Au6CuAl2 (C2/m), +1.2% biaxial strain in the (001) plane; DFT-PBEsol; mean atomic volume 16.1 Å3/atom
high-temperature tetragonal La2NiO4, under biaxial strain of +2% in the (001) plane; DFT (LDA); D(E) averaged from about 0.2 eV below to about 0.2 eV above E_F 0.231 states/eV per atom; near-E_F spin polarization -7.91 %; largest atomic spin magnetic moment 0.736 μB [lab value: unstrained La2NiO4 (P42/ncm): ordered moment = 1.7 μB (for Ni, roughly)]
Pd2Se3 (R-3m), under 3 GPa pressure; HSEsol; theoretical band gap 0.00 eV
Ge3Pd7Si (P-6m2); DFT-PBEsol; crystal density 9.912 g/cm^3; nearest-neighbor distance averaged over all atoms 2.542 angstrom; lattice constant a 4.153 angstrom; c lattice constant 11.11 angstrom; mean first-shell distance ⟨R⟩ for the Pd site 2.738 angstrom
tetragonal dichromium boride, under 1.5 GPa pressure; DFT (LDA); mean atomic volume 8.9 Å3/atom [lab value: Cr2B (I4/mcm) at ambient pressure: volume = 9.67 Å³/atom (diffraction)]
CdCu2SeSnTe3 (Cm), uniaxial [100] strain of -2%; DFT-PBEsol; theoretical band gap 0.00 eV
SSe3SnZr, 2D slab; DFT-r2SCAN; electron affinity χ 6.07 eV
MoSSe3W (P21/m), under 1 GPa pressure; r2SCAN+D3(BJ); mean atomic volume 19.5 Å3/atom
Cd5Hg3S8 (P3m1), 12% unlike-species pairs, P3m1 ordering; DFT-HSE06; theoretical direct gap E_g,dir 0.943 eV; median energy of optical excitations 5.659 eV
Co2Sc3Zr2 (C2/m), under 4 GPa pressure; DFT-PBEsol; mean atomic volume 18.0 Å3/atom
AgNa2O2Tl (I4/mmm); DFT (LDA) (remark: without LO-TO splitting); maximum zone-center phonon frequency (no LO-TO splitting) 491 1/cm
CGe10SiSn4 (P1); GFN1-xTB (tight binding); mean atomic volume 23.7 Å3/atom